## SrB4O7 [Pmn21]
B3LYP results
V/N: 8.6 A^3/atom
measured: volume = 8.37 Å³/atom (diffraction)

## barringerite (Fe₂P)
BEEF-vdW results
C33: 305 GPa
C44: 108 GPa
C66: 101 GPa

## K [Im-3m]
PBEsol, Reuss's bound at 300 K, on the crystal relaxed again in that results
bulk elastic modulus: 3 GPa
measured: bulk modulus = 3.1 GPa (bcc, 298 K)

## LiH [Fm-3m]
AM05 results
bulk elastic modulus: 35 GPa
measured: bulk modulus = 35.3 GPa (polycrystal, 298 K, isothermal, 6Li isotope, Born-Mayer fit, static compression)

## 1T-SnS₂
LDA results
remark: of the electrons alone, at long wavelengths
refr. index: 2.99
birefringence magnitude: 0.262
measured: refractive index = 2.72 (CdI2 type, single crystal, at 2100 nm, in the basal plane, 300 K, reflectivity), size of the birefringence = 0.69 (CdI2 type, single crystal, at 690 nm)

## EuCdGeS4 [Ama2]
r²SCAN0 results
formation energy from the elements: -1.22 eV per atom

## monoclinic Na₂B₈O₁₃ [P2₁/c]
optB86b-vdW results
lattice parameter a: 8.348 Å
cell parameter along the b axis: 17.787 Å
cell length c: 6.508 Å
lattice angle β: 97.92 deg

## erlichmanite (OsS₂)
B3LYP results
computed energy band gap: 1.50 eV
measured: optical gap = 2.0 eV (pyrite, polycrystal)

## face-centered cubic Ir
r²SCAN+D3 results
bulk elastic modulus: 392 GPa
measured: bulk modulus = 371 GPa (fcc, 298 K, annealed)

## orthorhombic YFeO₃ [Pnma]
r²SCAN+D3 results
site-resolved spin magnetic moment of Fe: 3.80 Bohr magnetons

## tetragonal CeRhIn₅ [P4/mmm]
SCAN results
V/N: 23.2 A^3/atom

## dysprosium gallium garnet (Dy₃Ga₅O₁₂)
HSEsol results
remark: of the electrons alone, at long wavelengths
refr. index: 1.92
birefringence magnitude: 0.000

## Ni₂SiO₄ spinel
vdW-DF-cx results
computed energy band gap: 1.11 eV

## EuCdGeSe4 [Ama2]
vdW-DF-cx results
lattice parameter a: 10.576 Å
cell parameter along the b axis: 10.381 Å
cell length c: 6.676 Å
measured: a = 10.752, b = 10.627, c = 6.674 Å (293 K, X-ray diffraction, on the paper's own axes)

## tetragonal CuFeS₂ [I4̄2d]
HSEsol results
θ_D: 319 K
measured: Debye temperature = 294 K (chalcopyrite)

## hexagonal Cr₂GaC [P6₃/mmc]
r2SCAN results
C66: 85.6 GPa

## V₂CAs MAX phase
r²SCAN+D3 results
formation energy from the elements: -0.65 eV per atom

## rutile NiF₂ [P4₂/mnm]
PBE+U results
remark: in its own antiferromagnetic order
magnetic moment per atom: 0.00 μ_B/atom

## triclinic Pb₂V₂O₅(SeO₃)₂ [P1̄], geometry optimized with r2SCAN
HISS results
computed energy band gap: 4.16 eV
measured: Pb2V2O5(SeO3)2 (triclinic): band gap = 2.39 eV

## cubic Cu₃CdTi₄O₁₂ [Im3̄]
PBE results
lattice parameter a: 7.453 Å
measured: a = 7.384 Å (ceramic)

## scheelite SrWO4 [I41/a], on the r2SCAN structure
GLLB-SC results
computed min. direct gap: 7.01 eV

## cubic PtCu₃ [Pm3̄m], geometry optimized with r2SCAN
RPA results
formation energy from the elements: -0.17 eV per atom
measured: formation enthalpy = -0.112 eV per atom

## SrMgF4 [P21]
r²SCANh results
computed energy band gap: 8.81 eV

## Heusler Ru₂HfSn [Fm3̄m]
r²SCAN+D4 results
formation energy from the elements: -0.70 eV per atom